First-principles data

* RbK2Ni3F9 [P63/mmc]: PBE+U magnetic moment 0.00 μB/atom
* HfZrN2 [Pmmn]: vdW-DF-C09 formation energy -2.23 eV/atom
* rhombohedral Cs6OBr4 [R-3c, no. 167]: HSE06+D3(BJ) calculated smallest direct gap 2.898 eV
* BaSr2Mn2O5 [Immm]: PBE+U largest spin moment on one atom 4.310 μB
* TiSi2O6 [C222]: PBE (remark: without LO-TO splitting) highest zone-center phonon 1130 cm-1
* rhombohedral Sn2Si3CGe4 [R3m, no. 160]: PBEsol calculated band gap 0.00 eV
* hexagonal MoTaS4 [P-6m2, no. 187]: LDA (remark: doubtful: it includes the strain energy of another functional's geometry) formation energy -1.14 eV/atom
* orthorhombic TiZrSi4 [Pmmn, no. 59], +2% biaxial strain parallel to (010): r2SCAN lattice constant a 3.678 Å, lattice constant b 3.580 Å, lattice constant c 14.54 Å, density 4.362 g/cm³, mean distance to the nearest neighbour 2.542 Å, shortest distance from Si to its first shell of neighbours 2.381 Å
* cubic lanthanum aluminium oxide, +1% [001] uniaxial strain: WC energy relative to the unstrained cell 0.933 meV/atom, uniaxial stress, positive in tension 2.812 GPa
* tetragonal HgMg2SeTe2 [I-4m2, no. 119], in the unit cell of Cd2HgSeTe2: TASK calculated band gap 1.95 eV
* monoclinic Hf2GeSiO8 [C2/m, no. 12]: PBE formation energy -2.72 eV/atom
* tetragonal InSc5N6 [P4/mmm, no. 123]: r2SCAN elastic constant C33 357.4 GPa, elastic constant C44 162.0 GPa, Poisson's ratio (Hill average) 0.200, longitudinal speed of sound in a polycrystal 8.970 km/s, transverse speed of sound in a polycrystal 5.491 km/s, elastic Debye temperature 795.3 K
* trigonal Ga4TeSe3 [P3m1, no. 156], uniaxially strained by -2.25% along [1-100], zero transverse strain: LDA calculated band gap 0.31 eV
* monoclinic Fe9Sr4O17 [C2, no. 5]: PBE+U largest spin moment on one atom 4.280 μB
* tetragonal NbTaSe8 [P422, no. 89]: MACE-MPA-0 (machine-learned potential) (remark: without LO-TO splitting) highest zone-center phonon 214 cm-1
* monoclinic Ni2CoMn [C2/m, no. 12]: MEAM (force field) volume 11.3 Å³/atom
* rhombohedral VAuO2 [R-3m, no. 166]: LDA (remark: doubtful: it relaxed to a cell whose proportions differ from the given one's by over 8%) volume 12.2 Å³/atom
* hexagonal MoWN2 [P63/mmc, no. 194], (0001) in-plane biaxial strain of +1.5%, no out-of-plane cell relaxation: PBE density of states within about 0.2 eV of the Fermi level 0.382 states/eV per atom, mean in-plane stress, positive in tension 11.62 GPa
* trigonal GaInN2 [P3m1, no. 156], +1% [0001] uniaxial strain: GW (G0W0 from PBE) calculated band gap 0.71 eV [experiment: In0.5Ga0.5N (alloy, wurtzite, P63mc): band gap = 1.75 eV (film, 295 K, optical absorption)]
* As2SeS2, two-dimensional crystal, in-plane strain: -2%, biaxial: HSE06 ionization potential 6.18 eV
* monoclinic Al2CdSe2Te2 [C2, no. 5]: SevenNet-0 (machine-learned potential) (remark: without LO-TO splitting) highest zone-center phonon 341 cm-1
* tetragonal InScN2 [P4/mmm, no. 123]: r²SCANh calculated band gap 1.59 eV
* titanium disulphide, two-dimensional crystal: PBEsol lowest optical phonon at the zone centre (negative if imaginary) 159.8 cm⁻¹
* vanadium(IV) telluride, two-dimensional crystal: PBEsol magnetic moment 0.31 μB/atom
* Be5CoO6 [Cm]: HSEsol (remark: not the ground state) largest spin moment on one atom 2.381 μB
* SiO2 [I41/amd]: PET-OMat-S+D3(BJ) (machine-learned potential) volume 8.7 Å³/atom [experiment: SiO2 (P3221): volume = 12.57 Å³/atom (diffraction)]
* hexagonal InGaCr4C2 [P-6m2, no. 187], in the unit cell of Cr4GaAlC2: RPBE density of states within about 0.2 eV of the Fermi level 0.774 states/eV per atom
* SiC [P3m1]: r2SCAN formation energy -0.36 eV/atom [experiment: SiC (β, cubic, F-43m): formation enthalpy = -65.3 kJ/mol (298 K)]
* monoclinic Nb4Mn2K2O13 [C2/m, no. 12]: r2SCAN magnetic moment 0.00 μB/atom
* 1T-MnLi2O2: rigid-ion Morse (force field) lowest optical phonon at the zone centre (negative if imaginary) 213.5 cm⁻¹
* trigonal Ti3SnPb2O9 [P-3m1, no. 164]: r²SCAN+rVV10 (remark: doubtful) electron effective mass 0.70 m_e
* AgCu2Sn [Fm-3m], +4.5% biaxial strain in the (111) plane: PBE density of states within about 0.2 eV of the Fermi level 0.250 states/eV per atom, energy relative to the unstrained cell 31.96 meV/atom, mean in-plane stress, positive in tension 6.598 GPa